compound	space group	theory	cell volume per atom [Å3/atom]	measured
NbSi	No. 62	r2SCAN meta-GGA	15.4	-
Na2HI	P4/nmm	r²SCAN+rVV10	23.0	-
Ba8Ti4O15(O2)	P1	r2SCAN meta-GGA	17.3	-
Ba5Sr2O5(O2)2	No. 2	r2SCAN meta-GGA	18.7	-
Zn5B12N2	R-3m	r2SCAN meta-GGA	9.7	-
YUO4	Fddd	r2SCAN meta-GGA	12.9	-
ordered Cd0.75Zn0.25O	No. 31	r²SCAN+rVV10	14.8	-
NaLiBiSbSe4	P2/m	r²SCAN+rVV10	24.6	-
ordered Hg0.75Zn0.25Te	No. 121	r²SCAN+rVV10	32.9	-
LiNb8O10	No. 25	r2SCAN meta-GGA	11.8	-
zinc ferrite	No. 148	r²SCAN+U	13.6	ZnFe2O4 (Fd-3m): volume = 10.74 Å³/atom (diffraction)
Ni2PdGe3	No. 65	r2SCAN meta-GGA	15.0	-
beta-gallium oxide	No. 12	r2SCAN meta-GGA	10.5	volume = 10.44 Å³/atom (273 K, diffraction)
LiBeSnPN4	Pc	r2SCAN meta-GGA	10.1	-
Ca2LuSbO6	P21/c	r2SCAN meta-GGA	12.8	-
Cs24Sn7As2Te23	No. 1	HSEsol	45.4	-
SrNiIrGaGe	No. 129	r2SCAN meta-GGA	18.2	-
yttrium arsenate	No. 125	r2SCAN meta-GGA	11.6	YAsO4 (I41/amd): volume = 12.40 Å³/atom (diffraction)
AgBi11Ta4O28	No. 1	HSE06 hybrid DFT	14.9	-
SiC4H12	No. 217	r2SCAN meta-GGA	11.3	-
Dy3Ni6Si2	No. 229	r2SCAN meta-GGA	14.9	-
TlBaBiTeO6	No. 216	r²SCAN+rVV10	15.2	-
NaSr3BiSe2	No. 5	r2SCAN meta-GGA	32.0	-
ZrRhIr2Au2	No. 12	DFT-LDA	15.4	-